crystal  space group  case  measured  theory  remark  result
Cr1 Ga1 Se3  P1̄  aluminum substitutional on gallium, 1 in 6  -  PBEsol+DMFT  -  largest lasting moment of a d shell in the paramagnet 3.249 μB; largest instantaneous moment of a d shell 3.447 μB
Cd4SSe3  Pm  neutral Se vacancy (site 6 of 6), 32-atom cell, from the pure elements  -  LDA  doubtful: it includes the strain energy of another functional's geometry  defect formation energy 3.15 eV
Pd3Pt2NiGe3  Pm  Si substituting for Pt (4-fold site), 1 in 8  -  r2SCAN  -  density of states within about 0.4 eV of the Fermi level 0.269 states/eV per atom
As1 In5 Sb4  Cm  neutral indium-on-antimony antisite (site 3 of 4), 30-atom cell  -  SG4  -  calculated gap between filled and empty levels 0.000 eV
S5 Sn4 Te3  P3m1  -  -  r²SCAN+D3(BJ)  -  density of states within about 0.4 eV of the Fermi level 0.251 states/eV per atom
gamma-manganese dioxide  C2/m  (001) surface plane, 10.5 Å film  -  HSE06  not the ground state  largest spin moment on one atom 2.772 μB
Cr2 Ti1  -  slab model of the (101̄0) surface, about 8 Å thick, with Fe for the outermost Cr  -  PBEsol  -  mean distance to the nearest neighbour 2.439 Å; height between the outermost atoms 6.792 Å; distance from a replaced site to the nearest atom of the rest of the film 2.308 Å
Fe1 Ni5  Cmmm  -  -  LDA  -  calculated band gap 0.00 eV
Au2 Cs1 Rb1 S4  P4/m  -  -  r²SCAN+rVV10  -  volume 27.2 Å³/atom
Al1 Nb2 V3  R3̄m  neutral niobium-site vacancy, 24-atom cell, from the pure elements  -  LDA  doubtful: it includes the strain energy of another functional's geometry  defect formation energy 4.26 eV
B1 Rb1 S2  -  slab model of the (112̄0) surface, about 8 Å thick, with Cs for the outermost Rb  -  HSE06  -  calculated smallest direct gap 3.668 eV
open-framework silicon (Si24)  -  -  bulk modulus = 91 GPa (powder, synchrotron X-ray diffraction in a diamond anvil cell)  GFN1-xTB (tight binding)  -  bulk modulus 72 GPa